{"formula": "SnSi7C4Ge4", "sg": "P3m1, no. 156", "case": "silicon-site gallium (site 4 of 7), 4.76% Ga", "xc": "GFN1-xTB (tight binding)", "density of states within about 0.4 eV of the Fermi level [states/eV per atom]": 0.097}
{"formula": "Bi2Sb2SeTe5", "sg": "Pm", "case": "sheet, 2 layers", "xc": "rVV10", "remark": "doubtful", "electron affinity [eV]": 4.68}
{"formula": "CuPt(110) slab", "sg": "P4mm, no. 99", "case": "7.7 Å film", "xc": "DFT-PBE", "work function [eV]": 5.23}
{"formula": "Ta2NbN3", "sg": "Amm2", "case": "O substituting for N (next to 2 Nb and 4 Ta), 1 in 15", "xc": "DFT-PBEsol", "density of states within about 0.4 eV of the Fermi level [states/eV per atom]": 0.099}
{"formula": "GeSiO4", "sg": "Cmmm", "case": "Ag substituting for Si, under -1.5% of biaxial strain in the (001) plane ({001} on the underlying tetragonal axes), 1 in 8", "xc": "DFT (LDA)", "net spin moment of the cell [μB]": 1, "largest spin moment on one atom [μB]": 0.318}
{"formula": "Al2InScO6", "sg": "R3, no. 146", "case": "aluminum-site cadmium (site 1 of 2), 1 in 8", "xc": "DFT-PBE", "substitution energy [eV]": 7.12}
{"formula": "AlInTi6C2", "sg": "P4/mmm, no. 123", "case": "aluminum-site zinc, 1 in 4", "xc": "DFT-r2SCAN", "density of states within about 0.4 eV of the Fermi level [states/eV per atom]": 0.629}
{"formula": "TiO2", "sg": "Pnma, no. 62", "xc": "DFT-HSE06", "computed smallest direct gap [eV]": 4.984, "measured": "TiO2 (anatase, I41/amd): smallest direct gap = 3.98 eV (experiment quoted from earlier work)"}
{"formula": "Si2N2O", "sg": "Cmc21", "case": "(010) surface, 8.3 Å film", "xc": "DFT-PBEsol", "ionization energy [eV]": 6.57}
{"formula": "NbTaLi2O6", "sg": "R-3, no. 148", "case": "niobium-site tin, 1 in 4", "xc": "DFT-PBE", "lattice constant a [Å]": 5.218, "lattice constant c [Å]": 13.94, "mean distance from the doped site to its 6 nearest neighbours [Å]": 2.073, "change in volume per atom [%]": 0.895}
{"formula": "NiAs2(111) slab", "sg": "Fm-3m, no. 225", "case": "10.2 Å film", "xc": "DFT-PBE", "mean distance to the nearest neighbour [Å]": 2.511, "distance between the film's outermost nuclei [Å]": 8.253, "shortest distance between two atoms [Å]": 2.495}
{"formula": "Cu6Pt(100) slab", "sg": "C2/m, no. 12", "case": "12.9 Å film", "xc": "DFT-PBEsol", "computed band gap [eV]": 0.00}
{"formula": "Si5Ge3", "sg": "P1", "xc": "DFT-PBE", "mean distance from Ge to its 4 nearest neighbours [Å]": 2.455}
{"formula": "SnCuO2", "sg": "P4mm, no. 99", "xc": "PBE+D3(BJ)", "lattice constant a [Å]": 3.847, "lattice constant c [Å]": 4.136, "density [g/cm³]": 5.813, "mean distance to the nearest neighbour [Å]": 2.032, "mean spacing of the layers [Å]": 4.136}
{"formula": "ordered Mg0.5Cd0.5Se", "sg": "R-3m, no. 166", "xc": "DFT-PBEsol", "volume [Å³/atom]": 21.4}
{"formula": "alpha-cristobalite GeO2", "sg": "P41212, no. 92", "xc": "DFT-PBEsol", "volume [Å³/atom]": 14.7, "measured": "GeO2 (P42/mnm): volume = 9.26 Å³/atom (diffraction)"}